Computed values

We ran DFT (PBEsol) on NiK$_{2}$Cl$_{4}$ in P4/mmm, tetragonal and found that its mean atomic volume is 27.8 Å3/atom.

When SnBaTe in P-6m2, hexagonal is calculated with N12, the mean atomic volume is 34.1 Å3/atom.

When InBi$_{3}$O in Pm-3m, cubic is calculated with DFT (r2SCAN), the mean atomic volume is 25.2 Å3/atom.

When InNaRb$_{2}$Cl$_{4}$ in P2/m, monoclinic is calculated with r2SCAN+SOC, the mean atomic volume is 31.7 Å3/atom.

We ran SCAN on Pb$_{2}$Ge$_{3}$Si$_{3}$ in Amm2, orthorhombic and found that its mean atomic volume is 25.8 Å3/atom.

We ran DFT (r2SCAN) on IrNaCs$_{2}$Cl$_{6}$ in Fm-3m, cubic and found that its mean atomic volume is 27.4 Å3/atom.

When gallium tantalate in C2/m, monoclinic is calculated with SevenNet-0+D3(BJ) (machine-learned potential), the mean atomic volume is 12.7 Å3/atom.

When Al2CS in P-4m2 is calculated with MS2, the mean atomic volume is 15.2 Å3/atom.

We ran DFT (r2SCAN) on Al$_{4}$GaAs$_{5}$ in R3m, rhombohedral and found that its mean atomic volume is 22.9 Å3/atom.

We ran HSEsol on Sn$_{3}$Ag$_{2}$Ba in P6/mmm, hexagonal and found that its mean atomic volume is 26.0 Å3/atom.

We ran DFT-LDA on Zn$_{2}$HgMgTe$_{2}$Se$_{2}$ in C2, monoclinic and found that its mean atomic volume is 26.6 Å3/atom.

We ran PET-OMAD-S (machine-learned potential) on AlTa$_{8}$ in I4/mmm, tetragonal ((001) biaxial strain, ε = -1%) and found that its mean atomic volume is 17.3 Å3/atom.

Experimentally, unstrained ZnO (P63mc) has a volume of 11.90 Å³/atom (293 K, diffraction). We ran Tersoff (force field) on wurtzite zinc(II) oxide ((10-10) biaxial strain, ε = -1%) and found that its mean atomic volume is 11.7 Å3/atom.

When Ge$_{5}$SSe$_{4}$ in I4/mmm, tetragonal is calculated with DFT (r2SCAN), the mean atomic volume is 21.7 Å3/atom.

We ran PET-OMat-S (machine-learned potential) on Mo$_{4}$Hf in R-3m, rhombohedral and found that its mean atomic volume is 16.6 Å3/atom.

We ran hybrid DFT (HSE06) on Sn$_{4}$Ge in I4/m, tetragonal and found that its mean atomic volume is 25.0 Å3/atom.